DFT results

K2Se3 (space group No. 36), -1% biaxial strain parallel to (010); DFT (LDA); unit-cell edge length a 7.302 Å; lattice parameter b 10.29 Å; c-axis length 7.198 Å; calculated density 3.870 g cm⁻³; mean NN distance 2.739 Å; shortest center-to-vertex distance in the K coordination polyhedron 3.202 Å; vs measured: K2Se3 (Cmc21): a = 7.692, b = 10.408, c = 7.717 Å (diffraction, on the paper's own axes); unstrained K2Se3 (Cmc21): density = 3.31 g/cm³ (directly measured, not X-ray density)
La2RuScO6 (space group P4/mmm), at 3 GPa; DFT-PBEsol; unit-cell edge length a 3.946 Å; c-axis length 7.922 Å; calculated density 6.996 g cm⁻³; mean NN distance 2.129 Å